DFT (PBEsol) predicts that trigonal Sr2CaF6 (11-20) [P-3m1, No. 164] (3.9-Å-thick slab) has a theoretical electronic band gap of 6.12 eV.

DFT (PBE) predicts that the (001) surface of rock-salt ScN [Fm-3m] (6.7 Å film) has a theoretical electronic band gap of 0.15 eV. Measurements on bulk ScN (Fm-3m) find a band gap of 0.9 eV.

DFT (r2SCAN) gives the (11-20) surface of Ru2N [R-3m] (6.9 Å film) a theoretical electronic band gap of 0.00 eV.

DFT (r2SCAN) gives the (001) surface of TiAl2 [Cmcm] (5.6 Å film) a theoretical electronic band gap of 0.00 eV.

hybrid DFT (HSE06) predicts that orthorhombic Al3As2Sb (1 0 0) [Imm2, No. 44] (6.2-Å-thick slab) has a theoretical electronic band gap of 0.71 eV.

DFT (PBE) predicts that rhombohedral V2CO [R-3m, No. 166] has a theoretical electronic band gap of 0.00 eV.

HSE06@PBE gives a sheet of HfSSe [P3m1] (1 layer) a theoretical electronic band gap of 1.56 eV.

r2SCAN+D4 predicts that triclinic AlIn3Se4 [P1, No. 1] has a theoretical electronic band gap of 1.61 eV.

PBE0@PBE predicts that rhombohedral NaLiTaNbO6 [R3, No. 146] has a theoretical electronic band gap of 5.79 eV.

DFT (LDA) gives the (1 0 0) facet of güggenite (MgCu2O3) (4.0-Å-thick slab) a theoretical electronic band gap of 0.21 eV. When bulk MgCu2O3 (Pmmn) is measured, the band gap is 1.0 eV.

DFT (PBEsol) gives rhombohedral CaHgF2I2 (11-20) [R-3m, No. 166] (5.9-Å-thick slab) a theoretical electronic band gap of 2.16 eV.

hybrid DFT (HSE06) gives tetragonal HfTiO4 (1 0 0) [I-4m2, No. 119] (7.8-Å-thick slab) a theoretical electronic band gap of 4.59 eV. Measurements on HfTiO4 (orthorhombic, Pbcn) find an optical gap of 3.42 eV (film, annealed, indirect allowed transition, XPS Hf:Ti 0.38:0.62, optical absorption).

DFT (PBEsol) gives tetragonal Mg4CdS5 (1 0 0) [I-4m2, No. 119] (8.1-Å-thick slab) a theoretical electronic band gap of 2.63 eV.

hybrid DFT (HSE06) predicts that ZnSe (1 1 0) (6.1-Å-thick slab) has a theoretical electronic band gap of 2.92 eV. When bulk ZnSe (F-43m) is measured, the band gap is 2.58 eV (298 K, direct).

PBE0 predicts that monoclinic SnGeSi2O8 [C2, No. 5] has a theoretical electronic band gap of 6.03 eV.

PBE0 gives monoclinic HfGe2SiO8 [Pm, No. 6] a theoretical electronic band gap of 4.41 eV.